## ordered Zr0.5Hf0.5N (space group Pmmn)
PET-OMat-S (machine-learned potential) results
formation energy per atom: -1.8 eV atom⁻¹

## PbMg2SeTe2 (space group Imm2), under uniaxial strain of +1% in the [010] direction
SevenNet-l3i5 (machine-learned potential) results
volume: 37 Å³ per atom

## FeGeSi (space group Ima2), spins ferromagnetic
DFT (PBEsol) results
net magnetic moment μ: 0.3 μ_B/atom

## rhombohedral BiFeO3 (space group R3c), ε_biax = +2% in the (0001) plane
MS2 results
maximum spin magnetic moment on a single atom: 2.091 Bohr magnetons
observed: unstrained BiFeO3 (R3c): ordered moment = 3.75 μB (for Fe)

## Cr3PtN (space group Pm-3m)
DFT (PBEsol) results
electronic DOS in a window of about ±0.2 eV centered on the Fermi energy: 1.362 states/eV per atom
DOS spin polarization near EF: 5.59 %
maximum spin magnetic moment on a single atom: 0.328 Bohr magnetons

## Zr3TiO6S2 (space group Pm)
rSCAN results
calculated VBM–CBM gap: 1.8 eV

## C (space group R-3m), +1% uniaxial strain along [11-20]
rVV10 results
lattice parameter c: 20.66 angstrom
ρ: 2.175 g cm⁻³
average nearest-neighbor distance ⟨dNN⟩: 1.426 angstrom
shortest center-to-vertex distance in the C coordination polyhedron: 1.426 angstrom
maximum first-shell C–neighbour separation r_max: 1.435 angstrom
average lateral strain: 0.002 %
observed: unstrained C (phase not stated): density = 3.5 g/cm³ (293 K, higher of two allotrope values)

## ordered Ba0.25Sr0.75F2 (space group R-3m), ε_biax = +0.5% in the (0001) plane
DFT (PBEsol) results
cell length a: 4.176 angstrom
lattice parameter c: 40.49 angstrom
ρ: 4.497 g cm⁻³
average nearest-neighbor distance ⟨dNN⟩: 2.497 angstrom
shortest center-to-vertex distance in the Sr coordination polyhedron: 2.470 angstrom
maximum first-shell Sr–neighbour separation r_max: 2.538 angstrom

## WTe2, sheet, +1.6% biaxial strain in its plane
WC results
calculated VBM–CBM gap: 0.0 eV

## ordered Cd0.75Zn0.25S (space group P-43m), sheared by +3% between the [001] and [110] axes
PBEsol+SOC results
calculated VBM–CBM gap: 1.1 eV

## SnGeSb4Te8 (space group R-3m)
HSE06 hybrid DFT results
calculated VBM–CBM gap: 0.5 eV

## ordered PdGe0.5Si0.5 (space group P21/m), under uniaxial strain of +2.25% in the [010] direction
RPBE results
electronic DOS in a window of about ±0.2 eV centered on the Fermi energy: 0.272 states/eV per atom

## In2AuGaP4 (space group Pmm2), ε_biax = +1.2% in the (100) plane
PET-MAD-S 1.6 (machine-learned potential) results
strain energy per atom: 2.182 meV per atom
average in-plane normal stress (+ tensile, − compressive): 1.256 GPa

## wurtzite AlSb (space group P63mc), +2.4% biaxial strain in the (0001) plane, other dimensions held
HSE06@PBE results
calculated VBM–CBM gap: 1.2 eV
observed: unstrained AlSb (phase not stated): band gap = 1.6 eV (indirect, conduction minimum near X)

## YScN2 (space group C2/m), under uniaxial strain of +1.6% in the [100] direction
DFT (PBEsol) results
volume: 13 Å³ per atom

## InGaAl2Sb4 (space group P3m1), -3% biaxial strain in the (0001) plane, other dimensions held
HSE06 hybrid DFT results
calculated lowest direct bandgap: 0.817 eV

## CdPbSi (space group P63/mmc)
DFT-LDA results
remark: doubtful
electronic DOS in a window of about ±0.2 eV centered on the Fermi energy: 0.482 states/eV per atom

## wurtzite InSb (space group P63mc), ε_biax = +1.6% in the (0001) plane
DFT (PBE) results
remark: without LO-TO splitting
highest phonon wavenumber at q = 0 (without LO–TO splitting): 159 1/cm
observed: unstrained InSb (zinc blende, F-43m): highest zone-centre phonon = 180 cm⁻¹ (Raman spectroscopy)

## RuNiSnSi (space group Pmn21), ε_biax = +2.4% in the (100) plane
DFT (PBE) results
electronic DOS in a window of about ±0.2 eV centered on the Fermi energy: 0.482 states/eV per atom
average in-plane normal stress (+ tensile, − compressive): 2.930 GPa

## ZrSSe (space group P3m1)
DFT-LDA results
volume: 22 Å³ per atom

## FeB-type TiSi (space group Pnma), under uniaxial strain of +2.4% in the [001] direction, other dimensions fixed
DFT (PBEsol) results
average nearest-neighbor distance ⟨dNN⟩: 2.486 angstrom
shortest center-to-vertex distance in the Ti coordination polyhedron: 2.566 angstrom
maximum first-shell Ti–neighbour separation r_max: 2.769 angstrom

## ZrMoN2 (space group R-3m)
PET-OMAD-S (machine-learned potential) results
frequency of the lowest Γ-point optical mode (negative values denote imaginary frequencies): 161.7 1/cm

## NbW2 (space group I4/mmm)
PBE+SOC results
electronic DOS in a window of about ±0.2 eV centered on the Fermi energy: 0.399 states/eV per atom
Fermi-surface average of vF: 7.908 10⁵ m/s

## PbZn2PSb (space group P4mm), under 3 GPa
r2SCAN meta-GGA results
cell length a: 3.968 angstrom
lattice parameter c: 7.612 angstrom
ρ: 6.800 g cm⁻³
average nearest-neighbor distance ⟨dNN⟩: 2.655 angstrom
shortest center-to-vertex distance in the P coordination polyhedron: 2.522 angstrom
maximum first-shell P–neighbour separation r_max: 2.522 angstrom